[SevenNet-0 (machine-learned potential)] nickel tin antimonide (Ni2SnSb) (space group No. 59): cell volume per atom = 17.4 Å3/atom
[HSE06+D3(BJ)] Bi2In2Te3S3 (space group No. 6): cell volume per atom = 27.2 Å3/atom
[OFR2] Zn5CdS2SeTe3 (space group Cm): cell volume per atom = 24.8 Å3/atom
[PET-OMat-S (machine-learned potential)] manganese zinc oxide (Mn2ZnO6) (space group No. 162): cell volume per atom = 10.3 Å3/atom
[r²SCAN] hafnium selenide (HfSe) (space group No. 109): cell volume per atom = 19.2 Å3/atom
[r²SCAN] cesium gallium fluoride (Cs3GaF6) (space group No. 148): cell volume per atom = 20.7 Å3/atom; vs expt.: Cs3GaF6 (Fm-3m): volume = 21.08 Å³/atom (diffraction)
[r²SCAN] Sr5Ga2 (space group C2/c): cell volume per atom = 40.6 Å3/atom
[PET-MAD-S 1.6 (machine-learned potential)] Al7P4As3 (space group No. 146): cell volume per atom = 21.5 Å3/atom
[SG4] hafnium oxide (Hf3O) (space group No. 182): cell volume per atom = 16.7 Å3/atom
[HSE] KLi2Sb (space group Pmmn): cell volume per atom = 27.5 Å3/atom
[GGA-PBEsol] BaPt4Al4 (space group I4/m): cell volume per atom = 19.5 Å3/atom
[GGA-PBEsol] Co2Ru4Ni6Cu3 (space group C2/m): cell volume per atom = 11.5 Å3/atom